Calculated properties

| Compound | Space group | Case | Theory | Remark | Result | experimental value |
|---|---|---|---|---|---|---|
| uranium cobalt germanide UCo6Ge6 | P6/mmm | +1.6% uniaxial strain along [11-20] | PBEsol | - | a 5.027 Å; lattice parameter c 7.785 Å; mass density 9.911 g/cc; average nearest-neighbor distance ⟨dNN⟩ 2.439 Å; min. Co–1NN distance 2.416 Å; distance from cobalt to the furthest atom in its first coordination sphere 2.658 Å | - |
| silver zinc gallium oxide AgZn2GaO4 | C2 | - | PBEsol | doubtful: it relaxed to a cell whose proportions differ from the given one's by over 8% | total-energy difference E − E(ordered I-42m) 14.03 meV/atom | - |
| CsAuHgSe2 | Cmme | on the lattice of CsAuHgS2 | mBJ | - | computed band gap 1.83 eV | - |
| V2FeNi5 intermetallic | Cmmm | - | r²SCAN | doubtful: it includes the strain energy of another functional's geometry | E_form -0.17 eV atom⁻¹ | - |
| Ca2Sn4Se3S3 | P2/m | - | LDA | - | mean atomic volume 24.5 A^3/atom | - |
| Mg2Y3 intermetallic | P4/mmm | - | r²SCAN | - | a 3.761 Å; lattice parameter c 20.47 Å; mass density 3.617 g/cc; average nearest-neighbor distance ⟨dNN⟩ 3.326 Å; min. Mg–1NN distance 3.289 Å; distance from magnesium to the furthest atom in its first coordination sphere 3.306 Å | - |
| SnHf2SiO8 | Cmm2 | - | MACE-MPA-0 (machine-learned potential) | - | mean atomic volume 11.4 A^3/atom | - |
| In2ZrCl6 | R-3 | on the lattice of In2ZrBr6 | r2SCAN+rVV10 | doubtful: the result may have an error that comes from the set-up or the analysis | electron effective mass m* 2.45 m₀ | - |
| SrSbO3 | C2/m | - | SevenNet-l3i5 (machine-learned potential) | - | B0 121 GPa | - |
| BiRh2AsS2 | P21 | - | vdW-DF-C09 | - | hole conductivity effective mass (directional harmonic mean) 0.373 m₀ | - |
| Nb4AlGa | Cmmm | - | PET-OMat-S (machine-learned potential) | - | E_form -0.20 eV atom⁻¹ | - |
| cubic stannic oxide | Pa-3 | +1.12% shear strain between [110] and [001] | r²SCAN | - | electron effective mass m* 0.17 m₀ | unstrained SnO2 (P42/mnm): electron mass = 0.3 m_e (density-of-states) |
| cesium gold arsenide Cs5AuAs2 | R-3m | - | MACE-MPA-0 (machine-learned potential) | - | polycrystalline shear modulus in the Voigt-Reuss-Hill approximation 6.12 GPa; Hill-averaged Young's modulus 16.32 GPa; c11 29.28 GPa; c12 13.43 GPa; c13 6.72 GPa; c33 34.92 GPa | - |
| NbPd2 intermetallic | Immm | - | r²SCAN | - | a 2.832 Å; cell length b 3.924 Å; lattice parameter c 8.413 Å; mass density 10.86 g/cc; average nearest-neighbor distance ⟨dNN⟩ 2.795 Å; min. Pd–1NN distance 2.795 Å | - |
| AuCuGaAl intermetallic | F-43m | on the lattice of NiCuGaAl | HSE06 | - | near-Fermi-level density of states (DOS, window half-width ≈ 0.2 eV) 0.242 states/eV per atom; ⟨vF⟩ 8.160 10⁵ m/s | - |
| Ta2Mo2AgCu3 intermetallic | P4mm | - | r²SCAN | - | near-Fermi-level density of states (DOS, window half-width ≈ 0.2 eV) 0.783 states/eV per atom | - |
| Fe2Rh5Pd intermetallic | I4/mmm | - | MACE-MPA-0 (machine-learned potential) | - | B0 220 GPa | - |
| barium zinc selenide Ba3ZnSe4 | R-3c | - | WC | - | mean atomic volume 31.5 A^3/atom | - |
| lanthanum platinum phosphide LaPt2P | Cmmm | on the lattice of LaRh2P | PBEsol | - | average nearest-neighbor distance ⟨dNN⟩ 2.499 Å; mean distance between the Pt site and its first-shell neighbors 2.399 Å | - |
| Sc4CoCu2Ga | R-3m | -1.2% biaxial strain in the (10-10) plane | r²SCAN | - | mean atomic volume 16.6 A^3/atom | - |
| cesium nickel oxide Cs3NiO2 | P42/mnm | - | PBEsol+DMFT | - | maximum long-time d-shell magnetic moment in the paramagnetic phase 1.041 μB; largest instantaneous d-shell magnetic moment 1.198 μB | - |
| SrCuGa | P63/mmc | - | vdW-DF-C09 | - | E_form -0.29 eV atom⁻¹ | - |
| Cr3Au5 intermetallic | Cmmm | at 4 GPa | PBEsol | not the ground state | mean atomic volume 15.9 A^3/atom | - |
| Sr2TeCl2 | P-3m1 | - | RPA@r2SCAN | - | E_form -2.51 eV atom⁻¹ | - |
| In2Ga3As3Sb2 | R3m | - | PBEsol | - | E_form -0.15 eV atom⁻¹ | - |
| titanium(II) oxide | Fm-3m | - | GFN1-xTB (tight binding) | - | mean atomic volume 10.2 A^3/atom | volume = 9.11 Å³/atom (diffraction) |
| Mn3Sn intermetallic | Fm-3m | -4.5% uniaxial strain along [001], other dimensions held | HSE06 | not the ground state | computed band gap 0.00 eV | unstrained Mn3Sn (P63/mmc): band gap = 0 eV (a metal, no gap) |
| dicopper oxide | P42/mnm | - | r²SCAN | - | mean atomic volume 11.3 A^3/atom | Cu2O (Pn-3m): volume = 12.97 Å³/atom (diffraction) |
| HfFeAl5 | P4/mmm | -1.2% biaxial strain in the (110) plane | PBEsol | - | strain energy 3.604 meV/atom; direction-averaged in-plane stress σip (positive for tension) -2.998 GPa | - |
| rhombohedral MnLa2NiO6 | - | - | MACE-MPA-0 (machine-learned potential) | - | c44 31.18 GPa; Hill-averaged Poisson ratio 0.372; polycrystalline longitudinal elastic wave velocity vl 5.536 km/s; transverse sound velocity vt of the polycrystalline aggregate 2.502 km/s; elastic-constant Debye temperature TD 365.5 K | - |
| Ta3Nb | Cmcm | - | r²SCAN | - | mean atomic volume 18.1 A^3/atom | - |
| SrCa3Ge6 | Pm | - | r²SCAN | - | computed band gap 0.00 eV | - |